crystal, symmetry, case, method, result, observed
CaAuPb, Pnma, -, r²SCAN, energy of formation -0.7 eV/atom, -
DyBeSi, P63/mmc, -, r²SCAN, volume 17 Å³/atom, -
Yb2Th3, P-3m1, -, r2SCAN+rVV10, density 10.91 g/cm³; energy above competing phases 41 meV/atom; cohesive energy 4.68 eV/atom; states at Fermi level 1.54 per eV per atom, -
TlTeF5, P21/m, -, r²SCAN, energy of formation -2.2 eV/atom, -
β-tantalum oxynitride, -, -, r²SCAN, Debye mean of the sound speeds 3.99 km/s; highest sound speed in any direction 7.22 km/s; lowest sound speed in any direction 2.92 km/s; acoustic impedance of a polycrystal 72.6 MRayl; least lattice thermal conductivity at 300 K by Cahill's model 1.29 W/(m K), -
NbRh5, P-62m, (10-10) face, GGA-PBE, work function 4.5 eV, -
tin defect in Al38Ga10N48, -, -, HSE (32% exact exchange) with Kumagai-Oba charge correction, (+/−) depth 0.790 eV; correlation energy U -0.212 eV; optical ionisation energy 2.21 eV, -
Zn2GeS4, I-42m, -, r²SCAN, density 3.70 g/cm³; energy above competing phases 7 meV/atom; cohesive energy 3.39 eV/atom, -
lithium orthotantalate, P2/c, -, "a hybrid's calculation of manganese's light (HSE06 ΔSCF on r2SCAN+U's structure, scaled to measurement)", energy of Mn⁴⁺'s ²E line 1.75 eV, -
Th2As2N, Cmcm, -, r²SCAN, net moment 0.0 μB/atom, -
zinc cyanamide, I-42d, -, r2SCAN+rVV10, net moment 0.0 μB/atom, -
corundum-type In2O3, R-3c, -, HSE, calculated least direct gap 2.74 eV, "In2O3 (cubic, Ia-3): band gap = 2.8 eV"
−0.5%-strained Rh/Ru(0001) at 220 °C, -, -, PBE, d-band centre -2.13 eV; lowest exchange energy with the second layer 0.34 eV; CO adsorption energy -1.63 eV; C-O stretch of atop CO 2027 cm⁻¹; CO coverage 0.73 ML, -
Pr2FeAl4Si2, I4/mmm, -, r²SCAN, energy of formation -0.5 eV/atom, -
CsCaAs, P4/nmm, -, r2SCAN+rVV10, energy of formation -1.1 eV/atom, -
YRhSi3, I4mm, (101) face, r²SCAN, surface energy 1.4 J/m2, -